DFT results

* Mo5Ni (#65), at p = 7.5 GPa: SCAN DOS near EF (about ±0.2 eV) 0.866 states/eV per atom
* TiSn3S3Se5 (#156), biaxially strained by +0.5% in the (0001) plane: PBE+D3(BJ) V/N 23.5 Å3/atom
* 2H-copper(I) aluminate (#194): GGA-PBEsol V/N 10.0 Å3/atom; vs expt.: volume 9.99 Å³/atom (diffraction)
* GeSiO4 (Cmmm), +1.5% uniaxial strain along [100]: GGA-PBE V/N 9.0 Å3/atom
* ordered GaP0.5As0.5 (#115), under +0.75% shear between [110] and [001]: GFN1-xTB (tight binding) strain energy 0.165 meV atom⁻¹, tangential stress 0.312 GPa
* CoNi3 (R-3m): r²SCAN magnetic moment 0.99 Bohr magnetons per atom; vs expt.: CoNi3 (alloy, Fm-3m): saturation moment per atom 0.9625 μB (magnetic induction)
* Ba2PbZrO6 (#123): GGA-PBE (remark: doubtful) hole effective mass (harmonic mean over directions) 1.148 mₑ
* B1 scandium mononitride, fixed HfN cell: PET-OMat-S (machine-learned potential) incompressibility 188 GPa; vs expt.: ScN (Fm-3m): bulk modulus 221 GPa (powder, synchrotron XRD in a diamond anvil cell to 53.9 GPa)
* CoCu2Au3In6 (#10): GGA-PBE ΔEf -0.05 eV atom⁻¹
* Pt4Bi7Sb (#146): GGA-PBE DOS near EF (about ±0.4 eV) 0.385 states/eV per atom
* defect chalcopyrite cadmium gallium telluride, biaxially strained by +2.4% in the (001) plane: GGA-PBEsol lattice parameter along the a axis 6.238 Å, c 11.49 Å, theoretical density 5.662 g/cm³, mean nearest-neighbour distance 2.667 Å, distance from gallium to the closest atom in its first coordination shell 2.641 Å, distance from Ga to its farthest first-shell neighbor 2.644 Å; vs expt.: unstrained CdGa2Te4 (I-4): a = 6.081, c = 11.79 Å; unstrained CdGa2Te4 (defect chalcopyrite, I-4): density 5.77 g/cm³
* V2H (I41/amd): RPBE computed bandgap energy 0.00 eV; vs expt.: VH0.5 (alloy): band gap 0 eV (a metal, no gap)
* Au2AgInSn (P-6m2): PW91 DOS near EF (about ±0.2 eV) 0.346 states/eV per atom
* TaMoS2Se2 (P3m1), at 1.5 GPa: PBE+D3(BJ) DOS near EF (about ±0.2 eV) 0.437 states/eV per atom
* indium monoselenide, sheet: PBE+D3(BJ) valence band maximum below the vacuum level 6.00 eV
* Ba2TiSnO6 (#123), +2.4% uniaxial strain parallel to [001]: SevenNet-0 (machine-learned potential) strain energy 4.836 meV atom⁻¹, σ (uniaxial, tension positive) 4.503 GPa
* ordered W0.875Mo0.125 (#12), -1.6% uniaxial strain parallel to [010]: GGA-PBE computed bandgap energy 0.00 eV
* GeSnSi4N8 (#1), -1.2% uniaxial strain parallel to [100]: vdW-DF-C09 computed Eg^dir 3.067 eV
* In2Ga3PSb4 (#160), biaxially strained by -3% in the (10-10) plane: GGA-PBE strain energy 15.97 meV atom⁻¹, average in-plane stress (tensile positive) -2.796 GPa
* simple cubic bismuth: AM05 elastic modulus C44 4.60 GPa, Poisson's ratio (Voigt–Reuss–Hill average) 0.348; vs expt.: Bi (R-3m): Poisson's ratio 0.33 (293 K, isotropic solid)
* NbNH (Pmn21): r²SCAN V/N 9.4 Å3/atom
* ordered Ta0.5Nb0.5P (#44): BLYP (remark: doubtful: it includes the strain energy of another functional's geometry) ΔEf -0.79 eV atom⁻¹
* SnSi5C6 (P3m1), at 1.5 GPa: PET-OMat-S (machine-learned potential) (remark: without LO-TO splitting) highest Γ-point phonon frequency 913 cm^-1
* Ge2CO6 (#21): GGA-PBEsol computed Eg^dir 3.435 eV